First-principles data

Formula, Symmetry, System, experimental value, Method, Remark, Result
Li2SbNbO6, Amm2, "(010) surface plane, d_slab = 6.6 Å", -, PBEsol, -, mean distance to the nearest neighbour 1.876 Å; distance between the film's outermost nuclei 6.113 Å; shortest distance between two atoms 1.811 Å
Ge3Si3N8, R-3m, "neutral Si vacancy (VSi) (4-fold site), supercell of 28 atoms", -, LDA, doubtful, net spin moment of the cell 0.005 μB; largest spin moment on one atom 0.001 μB
rhombohedral MoS2, -, "atomically thin sheet, layer count 2", "MoS2 (2H monolayer, P63/mmc): ionisation energy = 6.02 eV (monolayer, UPS)", PBE+D2, doubtful, ionization energy 5.34 eV
CdCr2S4 thiospinel, -, -, "ordered moment = 3 μB (normal cubic spinel, single crystal, for Cr, 2 K, SQUID magnetometry)", r2SCAN+rVV10, -, shear modulus (Hill average) 33.61 GPa; Young's modulus (Hill average) 89.94 GPa; elastic constant C11 120.9 GPa; elastic constant C12 78.42 GPa; elastic constant C44 45.74 GPa; largest spin moment on one atom 2.791 μB
Mg3Sb2P4, P-43m, -, -, PBE, -, density of states within about 0.4 eV of the Fermi level 0.240 states/eV per atom
Ta3SbO10, Pm, "N-on-O substitution (NO) (site 1 of 10), N doping level: 10%", -, PBE, doubtful, largest spin moment on one atom 0.606 μB
A15 Nb3Sn, Pm-3n, -, -, LDA (VWN), -, density of states within about 0.4 eV of the Fermi level 1.200 states/eV per atom
W3Ge2Si4, C2/m, "Sb-on-Si substitution (SbSi) (next to 2 Ge, 3 Si and 5 W), 1 of 12 replaced", -, SevenNet-l3i5 (machine-learned potential), -, substitution energy 2.05 eV
rock-salt MgO, -, "(001) surface plane, d_slab = 12.6 Å", "surface energy = 1.2 J/m² (rock-salt, (001) face)", r²SCAN, -, surface energy 1.10 J/m²
KNaH2, P4/mmm, "(110) surface plane, d_slab = 15.4 Å", -, optB88-vdW, -, surface energy 0.21 J/m²
HfZr2N3, Immm, "(010) surface, 9.1 Å film", -, PBE, -, work function 2.12 eV
Zn8S5Se3, P3m1, "Cu substituting for Zn (site 8 of 8), 12.5% Cu", -, r²SCAN, doubtful, lattice constant c 25.42 Å
Ga2InAsSb2, I-4m2, "(100) surface plane, d_slab = 11.0 Å", -, PBE+D3(BJ), -, density of states within about 0.2 eV of the Fermi level 0.388 states/eV per atom
Pt10In2AsP, Pmmm, -, -, PBE, -, density of states within about 0.4 eV of the Fermi level 0.219 states/eV per atom
Pb2SSe, P4/nmm, "(100) surface plane, d_slab = 8.6 Å", -, PBE, -, electron affinity 3.47 eV
AlInPSb, Cm, -, -, PBE+D3(BJ), -, hole mass (harmonic mean over directions) 0.124 m_e
Hf2GeN2O3, Cmc21, -, -, PBEsol, doubtful: the cell and its end members may not have kept one structure, energy of mixing from Hf3N2O3 and Ge3N2O3 in the Cmcm structure 74.88 meV/atom
Mg2GeSiN4, Pc, -, -, HSE06@PBE, -, calculated band gap 4.65 eV
Li2SnN2, P-3m1, "(10-11) surface plane, d_slab = 5.0 Å", -, HSE06@PBE, -, calculated band gap 2.12 eV
PbSbS2Br, C2/m, "(100) surface plane, d_slab = 20.5 Å", -, PBE0@PBE, -, calculated smallest direct gap 2.115 eV
o-HfO2, Pca21, "(100) surface plane, d_slab = 10.4 Å", -, r²SCAN, -, ionization energy 7.49 eV
NbMoS4, P-6m2, "W-on-Nb substitution (WNb), 1-in-4 doping, with +3% equibiaxial strain parallel to (0001)", -, PBE+D3(BJ), -, substitution energy 0.74 eV
HfTiO4, P-421m, "neutral F interstitial defect (F_{i}), supercell of 24 atoms", -, PBE, -, largest shift of a host atom 2.469 Å
TiPtSi, F-43m, "Mn-on-Ti substitution (MnTi), Mn doping level: 12.5%", -, PBEsol, -, net spin moment of the cell 3 μB; largest spin moment on one atom 3.330 μB